B3 BeSe, at 20 GPa by r²SCAN+D4 (remark: without LO-TO splitting) → highest Γ-point phonon frequency 638 1/cm [measured: BeSe (F-43m): highest zone-centre phonon 501 cm⁻¹ (film, Raman scattering)]
NiCu2Pt (P4/mmm, tetragonal) by DFT-HSE06 → N(E) within ~0.2 eV of EF 0.468 states/eV per atom, ⟨vF⟩ 6.055 10⁵ m/s
TlHSe (P-1, triclinic) by SCAN+rVV10 → electron effective mass m* 0.23 m_e
La2Ag2Al (Immm, orthorhombic) by SevenNet-0 (machine-learned potential) → average volume per atom 25.7 Å3/atom
W2MoRu (Fm-3m, cubic) by mBEEF → formation energy per atom 0.15 eV atom⁻¹
BaCa2SeO6 (R-3, rhombohedral), +1% biaxial strain in the (0001) plane by PET-OMat-S (machine-learned potential) → lowest ω_opt(Γ) (< 0 if imaginary) 43.49 1/cm
Al5N2P2Sb (R3m, rhombohedral), +0.75% uniaxial strain along [11-20] by DFT-PBEsol → lowest ω_opt(Γ) (< 0 if imaginary) 41.38 1/cm
HfAgZn (P4/nmm, tetragonal) by DFT-r2SCAN → length of lattice vector a 3.148 Å, lattice parameter c 10.75 Å, crystal density 10.96 g/cc, average nearest-neighbor distance 2.761 Å
Zr2BiSb (R3m, rhombohedral) by DFT-HSE06 → average volume per atom 25.3 Å3/atom
In6PSb5 (C222, orthorhombic), +4.5% shear strain between [100] and [010] by DFT-r2SCAN → average nearest-neighbor distance 2.728 Å, shortest P–neighbor distance in the first coordination shell 2.601 Å, longest P bond length in the first coordination shell 2.626 Å
VCoGa2 (P4/mmm, tetragonal) by DFT-r2SCAN → average volume per atom 12.7 Å3/atom
ZrAgZn2 (Fm-3m, cubic) by DFT-PBEsol → bulk modulus K 120 GPa